DFT results

We ran GGA-PBE on the (010) surface of HfSiO4 (Cmmm) (9.8 Å film) and found that its calculated bandgap is 1.09 eV. Experimentally, bulk HfSiO4 (amorphous) has a band gap of 6.0 eV.
We ran r²SCAN+D3(BJ) on rhombohedral Ga2TeSe (R3m) and found that its calculated bandgap is 0.67 eV. In experiments on GaTe0.5Se0.5 (alloy, monoclinic, C2/m), the band gap is 1.8 eV (nanostructure, photoluminescence).